Calculated properties

r²SCAN gives GdAu3O6 (space group P63mc) (remark: the magnetic order is undecided) a largest atom-resolved magnetic moment of 6.86 μ_B, a spontaneous magnetization of 0.00 T and a min(E_non-FM) − E_FM of 0.0 meV per magnetic atom.

r²SCAN gives Hf11Zr4C8 (space group P3m1) (remark: the magnetic order is undecided) a largest atom-resolved magnetic moment of 0.06 μ_B, a spontaneous magnetization of 0.01 T and an absolute spin polarisation at the Fermi level of 13 %.

r2SCAN+U gives VO (space group P-6m2) a largest atom-resolved magnetic moment of 1.93 μ_B, a spontaneous magnetization of 0.00 T and a min(E_non-FM) − E_FM of -563 meV per magnetic atom.

r²SCAN gives InCrS3 (space group R3c) (remark: the magnetic order is undecided) a largest atom-resolved magnetic moment of 2.77 μ_B, a spontaneous magnetization of 0.36 T and a min(E_non-FM) − E_FM of 1 meV per magnetic atom.

GGA-PBEsol gives Y₂ScCS₂ (space group P6₃/mmc, No. 194) (remark: the magnetic order is undecided) a largest atom-resolved magnetic moment of 0.08 μ_B, a spontaneous magnetization of 0.02 T, an absolute spin polarisation at the Fermi level of 1 % and a min(E_non-FM) − E_FM of 1 meV per magnetic atom.

r2SCAN+U gives C2/c ferrous metasilicate clinopyroxene a largest atom-resolved magnetic moment of 3.51 μ_B, a spontaneous magnetization of 0.00 T and a min(E_non-FM) − E_FM of -1 meV per magnetic atom.

Measurements on CoRh2O4 (Fd-3m) find an ordered moment of 3.11 μB (for Co, at 4 K, by neutron diffraction, on a powder). r2SCAN+U gives cobalt rhodite (space group Fd-3m, No. 227) a largest atom-resolved magnetic moment of 2.48 μ_B, a spontaneous magnetization of 0.00 T and a min(E_non-FM) − E_FM of -6 meV per magnetic atom.

r²SCAN gives Co8Pt (space group I4/mmm) a largest atom-resolved magnetic moment of 2.01 μ_B, a spontaneous magnetization of 1.76 T, an absolute spin polarisation at the Fermi level of 62 % and a min(E_non-FM) − E_FM of 224 meV per magnetic atom.

r²SCAN gives the lithium titanium palladium oxide LiTi₃Pd₂O (space group Fd-3m, No. 227) (remark: the magnetic order is undecided) a largest atom-resolved magnetic moment of 0.09 μ_B, a spontaneous magnetization of 0.07 T, an absolute spin polarisation at the Fermi level of 8 % and a min(E_non-FM) − E_FM of 0.0 meV per magnetic atom.

r²SCAN gives the hafnium cobalt tin antimonide Hf₃Co₃SnSb₂ (space group Imm2, No. 44) (remark: the magnetic order is undecided) a largest atom-resolved magnetic moment of 0.39 μ_B, a spontaneous magnetization of 0.00 T, an absolute spin polarisation at the Fermi level of 0.00 % and a min(E_non-FM) − E_FM of -2 meV per magnetic atom.

r2SCAN+U gives the copper magnesium oxide CuMg₅O₆ (space group C2, No. 5) (remark: the magnetic order is undecided) a largest atom-resolved magnetic moment of 0.66 μ_B, a spontaneous magnetization of 0.03 T and a min(E_non-FM) − E_FM of -29 meV per magnetic atom.

r2SCAN+U gives the lithium vanadium oxide LiVO₂ (space group Cmc2₁, No. 36) a largest atom-resolved magnetic moment of 1.46 μ_B, a spontaneous magnetization of 0.00 T and a min(E_non-FM) − E_FM of -59 meV per magnetic atom.